r2SCAN run on WNa3KO5 (001) surface in C2/m finished: surface energy = 0.31 J/m2
r2SCAN run on NbW4 in I4/m finished: bulk modulus = 288 GPa
r2SCAN run on Ru16Si15Sb in Fm-3m, (211) surface finished: work function = 4.72 eV
the study of adsorption in the RPA (on RPBE's orbitals and structures) run on NiErGe (010) surface in Pnma finished: energy of CO on one atom less that at its best other site, in the RPA = 0.00 eV
r2SCAN run on Mn2TaB4 (001) surface in Immm finished: surface energy = 2.19 J/m2
r2SCAN run on Lu2CaO4 in Pnma finished: volume = 13.1 Å³/atom; vs measured: volume = 13.29 Å³/atom (diffraction)
r2SCAN run on double perovskite OsNiLa2O6 finished: net moment = 0.00 μB/atom
r2SCAN+rVV10 run on mercury gallium telluride (001) surface in I-42m finished: ionization energy = 4.72 eV
HSE06 run on GaScO3 in C2/m finished: energy of formation = -2.86 eV/atom
r2SCAN+rVV10 run on SnAg3Te4 (101) surface in I-42m finished: surface energy = 0.40 J/m2
PBEsol run on WNbTa in Fmm2 finished: shear modulus = 63 GPa, Young's modulus = 174 GPa; vs measured: WNbTa (bcc, Im-3m): Young's modulus = 316.7 GPa (film, nanoindentation)
r2SCAN run on Tb2MgNi2Cd2 in Cmmm finished: energy of formation = -0.36 eV/atom